crystal, symmetry, system, theory, remark, result, experimental value
CuCl, -, "(110) film, about 9 Å thick", WC, -, electron affinity 4.1 eV, -
FeAl, Pm-3m, -, CHGNet 0.3.0 (machine-learned potential), -, volume 12 Å³ per atom, volume = 12.32 Å³/atom (diffraction)
hexagonal LuTe, P63/mmc, "I_Te, I doping level: 25%", DFT (PBE), -, density of states within about 0.4 eV of the Fermi level 0.611 states/eV per atom, -
Ga2SeS, Pmn21, "(110) surface, 10.4 Å film", LAK, -, electron affinity 4.0 eV, -
orthorhombic SnHgTi2 (110) surface, Pmmm, 4.8-Å-thick slab, PET-OMat-S (machine-learned potential), -, surface energy 0.9 J/m², -
orthorhombic ZrSiO4, Imm2, "Sb_Zr, 25% Sb-doped, at a (110) biaxial strain of -1.5% (ordered structure's axes)", PBE0, -, theoretical gap between filled and empty levels 2.764 eV; net spin moment of the cell 1 μB; largest spin moment on one atom 0.209 μB, -
CV2, -, "(10-10) film, about 10 Å thick", optB86b-vdW, -, work function 3.5 eV, -
trigonal Sn2GeSi (11-20) surface, P3m1, "4.3 Å slab, dangling bonds saturated with H", DFT (PBE), -, ionization potential 5.3 eV, -
monoclinic Co2GeSi, C2/m, -, MACE-MPA-0 (machine-learned potential), -, formation energy -0.4 eV per atom, -
orthorhombic Cd2Mg2S3Se, Cmmm, "neutral O_i, in-plane biaxial strain of -1%, (010)-oriented ({001} in the tetragonal setting), supercell size 32 atoms", DFT (PBE), -, largest shift of a host atom 0.695 Å, -
rhombohedral Sr6Li2SbAsO12, R-3, -, DFT (PBEsol), -, hole mass (harmonic mean over directions) 2.061 m_e; shear modulus (Hill average) 54.11 GPa; Young's modulus (Hill average) 137.9 GPa; highest zone-centre vibration of the computed cell 670.6 cm⁻¹; energy of mixing from LiSr3SbO6 and LiSr3AsO6 in the R-3c structure 1.661 meV/atom; Poisson's ratio (Hill average) 0.275, -
tetragonal Mn2BaSb2, I4/mmm, -, DFT-LDA, not the ground state, density of states within about 0.4 eV of the Fermi level 0.983 states/eV per atom; spin polarisation near the Fermi level -28.32 %; largest spin moment on one atom 3.139 μB, "ordered moment = 3.83 μB (for Mn, at 6 K, by neutron diffraction, on a single crystal)"
monoclinic BiSb5Te9, Cm, "two-dimensional crystal, 2-layer-thick film", r2SCAN+rVV10, -, ionization potential 5.0 eV, -
tetragonal LiCu2Ni, P4/mmm, "Mg_Li, 1-in-8 replacement", DFT-LDA, -, lattice constant a 3.505 Å; lattice constant c 3.481 Å; mean distance from the doped site to its 12 nearest neighbours 2.515 Å; change in volume per atom 1.520 %, -
3R-MoS2, -, "two-dimensional crystal, 3-layer-thick film", PBE+D3(BJ), doubtful, ionization potential 5.3 eV, "MoS2 (2H monolayer, P63/mmc): ionisation energy = 6.02 eV (monolayer, UPS)"
monoclinic InSc5N6 (010) surface, C2/m, 14.5-Å-thick slab, DFT (PBE), -, surface energy 2.6 J/m², -
tetragonal AlIn2As3 (100) surface, I-4m2, 8.4-Å-thick slab, GLLB-SC, -, theoretical smallest direct gap 2.029 eV, -
low quartz (SiO2), -, "(0001) surface plane, 5.5-Å-thick slab", DFT (r2SCAN), doubtful: it includes the strain energy of another functional's geometry, surface energy 2.6 J/m², "SiO2 (quartz, P3121): mean surface energy = 0.78 J/m² (powder)"
monoclinic ZrSiGeO6, P2, -, MACE-MPA-0 (machine-learned potential), -, highest zone-centre vibration of the computed cell 978.6 cm⁻¹, -
trigonal Ga3In2AlAs6, P31m, -, SevenNet-l3i5+D3(BJ) (machine-learned potential), -, volume 25 Å³ per atom, -
cinnabar-type CdTe, -, -, Stillinger-Weber (force field), -, volume 32 Å³ per atom, CdTe (F-43m): volume = 34.01 Å³/atom (diffraction)
rhombohedral AlLaO3 (11-20) surface, R-3c, 5.4-Å-thick slab, DFT (PBEsol), -, mean distance to the nearest neighbour 1.941 Å; distance between the film's outermost nuclei 4.611 Å; shortest distance between two atoms 1.811 Å, -
B1 AgCl (001) surface, -, 16.9-Å-thick slab, DFT (PBEsol), -, surface energy 0.3 J/m², -
monoclinic Bi4Se4IBr3, Pm, -, DFT (r2SCAN), -, hole mass (harmonic mean over directions) 1.200 m_e, -
PtSSe, P-3m1, "neutral Pt interstitial, 24-atom cell, from the pure elements", PBE+D3(BJ), -, formation energy 2.1 eV, -
zinc-blende GaP, F-43m, -, DFT (r2SCAN), -, theoretical band gap 1.8 eV, "band gap = 2.26 eV (zinc blende, indirect)"
IrGe, Pnma, "(001) surface, 6.3 Å film", DFT (PBEsol), -, surface energy 1.7 J/m², -
AlCu, -, "(100) film, about 11 Å thick, with In for the outermost Al", DFT (r2SCAN), -, density of states within about 0.2 eV of the Fermi level 0.307 states/eV per atom, -
hexagonal BiAgBa, P63/mmc, "neutral H_i, 24-atom supercell, elemental reference states", DFT (r2SCAN), -, formation energy 0.6 eV, -
Ga3Al2As5, Imm2, -, PET-OMAD-S+D3(BJ) (machine-learned potential), -, volume 22 Å³ per atom, -
trigonal Nb2MgBa3O9, P-3m1, "neutral Vac_Ba (site 1 of 2), 30 atoms/cell", DFT-LDA, -, net spin moment of the cell 1.964 μB; largest spin moment on one atom 0.363 μB, -
beta-La, -, -, DFT-LDA, -, volume 32 Å³ per atom, volume = 37.13 Å³/atom (diffraction)